| Crystal | Symmetry | Case | Method | Remark | Result | experiment |
|---|---|---|---|---|---|---|
| tetragonal Al3MnRh2 | #123 | biaxially strained by -0.75% in the (001) plane | DFT-LDA | - | volume per atom 12.4 Å³/atom | - |
| orthorhombic Al3AsPSb | #20 | - | PET-OMat-S+D3(BJ) (machine-learned potential) | without LO-TO splitting | highest optical phonon frequency at Γ 426 cm⁻¹ | - |
| AlCuN | P4/nmm | at 12 GPa | GGA-PBEsol | - | volume per atom 9.4 Å³/atom | - |
| wolframite nickel(II) tungstate | - | biaxially strained by +1% in the (001) plane | r²SCAN | not the ground state | maximum spin magnetic moment on a single atom 1.683 Bohr magnetons; elastic strain energy 1.907 meV atom⁻¹; ⟨σ∥⟩ (tension positive) 2.848 GPa | unstrained NiWO4 (P2/c): ordered moment = 2.25 μB (single crystal, for Ni, single-crystal neutron diffraction) |
| orthorhombic ZrGe (zirconium monogermanide) | #63 | biaxially strained by +3% in the (001) plane | SCAN | - | volume per atom 19.3 Å³/atom | - |
| hexagonal SiZnZr | #187 | - | RPA@r²SCAN | - | formation energy -0.51 eV atom⁻¹ | - |
| tetragonal BePbSb2 | #122 | - | r²SCAN-L | - | DOS near EF (about ±0.2 eV) 0.118 states/eV per atom | - |
| rhombohedral ordered HgS0.4Se0.6 | #160 | - | PET-OMAD-S (machine-learned potential) | - | B0 53 GPa | - |
| cubic BrCsO4 | #216 | in the CsO4Cl lattice | GGA-PBEsol | - | lowest Γ-point phonon frequency excluding acoustic modes (imaginary reported as negative) -29.12 cm⁻¹ | - |
| triclinic ordered MgAl0.25Ga0.75AsO | #1 | - | r²SCAN | - | electron effective mass 0.21 m_e | - |
| TiAuAl | P-6m2 | - | r²SCAN+rVV10 | - | volume per atom 16.4 Å³/atom | - |
| alpha-Ti | P63/mmc | +5.4% shear strain between [0001] and [11-20] | r²SCAN | - | computed band gap 0.00 eV | unstrained Ti (P63/mmc): band gap = 0 eV (a metal, no gap) |
| cubic PtS2 (platinum(IV) sulfide) | #227 | - | GGA-PBEsol | - | computed band gap 1.27 eV | PtS2 (P-3m1): band gap = 0.95 eV |
| trigonal Bi4GeTe7 | #164 | sheared by +1.5% between the [1-100] and [0001] axes | GFN1-xTB (tight binding) | - | elastic strain energy 0.760 meV atom⁻¹; shear stress component 0.617 GPa | - |
| SnPbSi2O8 | C2/m | - | GGA-PBEsol | without LO-TO splitting | highest optical phonon frequency at Γ 794 cm⁻¹ | - |
| cubic Ba2AlNbO6 (barium aluminum niobate) | #225 | +2.4% axial strain along [111] at fixed cross-section | DSH | - | computed band gap 5.48 eV | - |
| triclinic ordered Si0.5Ge1.5N2O | #1 | - | GGA-PBEsol | - | directionally averaged hole effective mass (harmonic mean) 1.640 m_e; modulus of rigidity (Hill average) 68.84 GPa; E_Hill 171.5 GPa; frequency of the highest optical mode at Γ in the computed cell 931.2 cm⁻¹; formation energy referenced to the Cc phases of Ge2N2O and Si2N2O -3.975 meV atom⁻¹; Poisson's ratio (Hill) 0.245 | - |
| monoclinic Cl2FHgTl | #11 | - | HSE | - | computed band gap 3.36 eV | - |
| cubic Cu2Pt | #227 | - | rMS-RPBEl | - | DOS near EF (about ±0.2 eV) 0.339 states/eV per atom | - |
| trigonal Au2MoPt2 | #164 | +2% axial strain along [1-100] at fixed cross-section | HISS | - | DOS near EF (about ±0.2 eV) 0.534 states/eV per atom; elastic strain energy 7.201 meV atom⁻¹; σ_uniaxial (tensile > 0) 5.890 GPa | - |
| trigonal K4O6SSe | #156 | biaxially strained by -2% in the (0001) plane | DFT-LDA | - | volume per atom 16.6 Å³/atom | - |
| LiMgPdSn-type CoCrFeGa | - | - | PET-OMat-S (machine-learned potential) | - | volume per atom 12.3 Å³/atom | - |
| monoclinic Al2B2Ga2P3Sb3 | #5 | - | GW (G0W0 from HSE06) | - | computed band gap 1.11 eV | - |
| tetragonal AuSO4 (gold(II) sulfate) | #82 | - | PBEsol+SOC | - | DOS near EF (about ±0.2 eV) 0.693 states/eV per atom | - |
| tetragonal ordered AgIn0.5Ga0.5Se2 | #82 | - | PET-MAD-S 1.6 (machine-learned potential) | - | volume per atom 26.4 Å³/atom | - |
| orthorhombic ordered Lu2Se1.5S1.5 | #26 | - | HSE | - | volume per atom 22.2 Å³/atom | - |
| tetragonal AuCdCs2I | #129 | at p = 2 GPa | HSE | without LO-TO splitting | highest optical phonon frequency at Γ 113 cm⁻¹ | - |
| Y2CdCu3 | P4mm | - | PET-OMat-S (machine-learned potential) | - | volume per atom 19.4 Å³/atom | - |
| hexagonal Fe3Pb | #194 | - | r²SCAN | - | volume per atom 15.3 Å³/atom | - |
| rhombohedral AsB3N2 | #155 | - | rev-vdW-DF2 | - | B0 56 GPa | - |
| orthorhombic MgSeO4 (magnesium selenate) | #31 | - | MN12-SX | - | computed lowest direct band-gap energy E_dir 5.859 eV | - |
| NiAuPb2 | P-3m1 | -3.6% biaxial strain in the (10-10) plane | HSE | - | volume per atom 21.2 Å³/atom | - |